Calculated properties

Q: What does HSE06 hybrid DFT give for BaGaSiH [P-3m1]?
A: The theoretical energy band gap is 0.3 eV.

Experiment gives Pd3B (Pnma) a band gap of 0 eV (metallic, no gap).
Task: estimate the r2SCAN meta-GGA result for Pd3B [Pnma].
Answer: theoretical energy band gap 0.0 eV

Task: estimate the r2SCAN meta-GGA result for NiSrGe [Pnma].
Answer: theoretical energy band gap 0.0 eV

Task: estimate the r2SCAN meta-GGA result for NbSnO3 [R3m].
Answer: theoretical energy band gap 0.0 eV

In the lab, BiI (C2/m) shows a band gap of 0.09 eV (ARPES).
Q: What does HSE06 hybrid DFT give for β-BiI?
A: The theoretical energy band gap is 1.1 eV.

Q: What does r2SCAN meta-GGA give for MoTiB2O8 [I-4m2]?
A: The theoretical energy band gap is 1.9 eV.

Task: estimate the HSE06 hybrid DFT result for Al2CuKSeS3 [Ama2].
Answer: theoretical energy band gap 3.0 eV

Q: What does HSE06 hybrid DFT give for Tl2IBr [Amm2]?
A: The theoretical energy band gap is 2.5 eV.

Q: What does HSE06+D3 give for Pb2Sr6TeBr14 [Cm]?
A: The theoretical energy band gap is 3.1 eV.

Task: estimate the HSE06 hybrid DFT result for HgCsSb [P-6m2].
Answer: theoretical energy band gap 0.0 eV

Task: estimate the DD-RSH-CAM with spin-orbit coupling result for BeCsI3 [Immm].
Answer: theoretical energy band gap 5.9 eV

Q: What does DFT (PBE) give for CsPt2AuTe4 [Cmmm]?
A: The theoretical energy band gap is 0.2 eV.